DFT results

As measured, Bi2Te3 (R-3m) has a shear modulus of 18 GPa (polycrystal, 300 K, resonant ultrasound) and a Young's modulus of 32.4 GPa (single crystal, bulk, nanoindentation). At the r²SCAN+rVV10 level, Bi2Te3 [Immm] shows a G of 18 GPa and a tensile modulus of 46 GPa.
According to PBEsol+DMFT at 600 K with J = 0.35 eV and a fixed double counting, paramagnetic, C2CrNb [R-3m] (j: 0.35, double counting: fixed, bands: pbesol, kelvin: 600) has a DMFT spectral gap in the paramagnetic state of 0.0 eV, an effective mass enhancement from dynamical mean-field theory of 1.50, a Sommerfeld coefficient γ per formula unit from DMFT of 12.4 mJ/(mol K²), a largest screened local moment along one axis from paramagnetic DMFT of 0.60 μB and a maximum DMFT instantaneous local moment √⟨m_z²⟩ of 1.85 μB.
At the r²SCAN+rVV10 level, Fe12Li11MgS12Se12 [C2] shows a heat of formation of -0.85 eV atom⁻¹.
At the AMSET (on r²SCAN's bands) level, CdTe5Zn4 [I-4m2] (light: lamp, lifetime: 1, gap: HSE06, bands: semilocal) shows a μ_e in the photovoltaic cell of 659.7 cm²/Vs and a hole mobility μ_p in the solar cell of 62.4 cm²/Vs.
According to r²SCAN+U, Ba4LiMnO12TeW [Cm] (remark: the magnetic order is undecided) has a net magnetic moment μ of 0.20 μB/atom.
According to r2SCAN meta-GGA, B4Fe3MnPd [P4_2mc] has a maximum local magnetic moment of 2.90 μB, a magnetisation μ_0M of 0.00 T, a magnitude of the spin polarization at the Fermi level of 0.00 % and an energy gain of the FM state over the most stable alternative spin configuration of -29 meV per magnetic atom.
At the r²SCAN+U level, BaCo2O5Ru [P1] shows an average volume per atom of 13.1 Å3/atom.
At the r2SCAN meta-GGA level, LaVMn2 [P3] shows a net magnetic moment μ of 0.06 μB/atom.